Calculations on tephroite (Mn₂SiO₄) with r2SCAN+D3 (remark: D3 may have made this false; in its own antiferromagnetic order) yield a magnetic moment of 0.0 μB/atom.
Calculations on 3C-SiC (space group F-43m) with RPBE (remark: without LO-TO splitting) yield a highest zone-center phonon of 766 cm-1. When SiC (F-43m) is measured, the highest zone-centre phonon is 797.5 cm⁻¹ (3C (zinc blende), 292 K, FTIR reflectance).
With vdW-DF2, we obtain for SrN₂O₆ (space group Pa3̄, cubic) an isotropic shear modulus of 11.4 GPa, an isotropic Young's modulus of 30.8 GPa, an isotropic Poisson's ratio of 0.351, an elastic constant C11 of 43.2 GPa, an elastic constant C12 of 29.9 GPa and an elastic constant C13 of 29.9 GPa. Experimentally, it has a shear modulus of 11.5 GPa (293 K, Hill average of single-crystal elastic constants), a Young's modulus of 30.9 GPa (293 K, Hill average of single-crystal elastic constants), a Poisson's ratio of 0.302 (298 K, Hill average of single-crystal elastic constants), a C11 of 42.81 GPa (298 K) and a C12 of 29.21 GPa (cubic, single crystal, 293 K).
Calculations on tetragonal Fe2B (space group I4/mcm) with RPBE yield a magnetic moment of 1.3 μB/atom. When it is measured, the saturation moment per atom is 1.27 μB (0 K, absolute saturation).
Calculations on Al₂BeO₄ (space group Pnma, orthorhombic) with PBEsol yield a volume of 8 Å³/atom. In experiments on it, the volume is 8.16 Å³/atom (diffraction).
Calculations on tetragonal AuCsBr₃ perovskite (space group I4/mmm, tetragonal) with revPBE+D3 yield a lattice constant a of 7.783 Å and a lattice constant c of 11.468 Å. In the lab, AuCsBr3 (I4/mmm) shows a = 7.787 Å (tetragonal distorted perovskite, single crystal, 298 K, single-crystal X-ray diffraction).
With r2SCAN+rVV10, corrected for spin-orbit coupling, we obtain for chalcopyrite-type SnZnP₂ a formation energy of -0.3 eV/atom. In experiments on it, the formation enthalpy is -86.6 kJ/mol.
Calculations on Nb₂Tl₄S₁₁ (space group P1̄, triclinic) with SCAN yield a lattice constant a of 7.908 Å, a lattice constant b of 8.962 Å, a lattice constant c of 13.324 Å, a cell angle α of 72.21 degrees, a cell angle β of 88.81 degrees and a cell angle γ of 85.49 degrees.
With PBE, we obtain for tetragonal CsO2 (space group I4/mmm) a volume of 24 Å³/atom. When it is measured, the volume is 24.55 Å³/atom (diffraction).
Calculations on W₂ZrO₈ (space group P2₁3, cubic) with r2SCAN+D4 yield an elastic constant C33 of 155 GPa, an elastic constant C44 of 26.7 GPa and an elastic constant C66 of 26.7 GPa. As measured, it has a C44 of 26.2 GPa (alpha, cubic, single crystal, 300 K, pulse-echo ultrasound).
With r²SCAN, we obtain for Cd₄As₂Br₃ (space group Pa3̄, cubic) a volume of 29 Å³/atom. Experiment gives it a volume of 27.95 Å³/atom (150 K, diffraction).
Calculations on pyrite-type ZnS₂ with BLYP yield a lattice constant a of 6.147 Å. In the lab, it shows a = 5.954 Å (pyrite, synthesized under high pressure).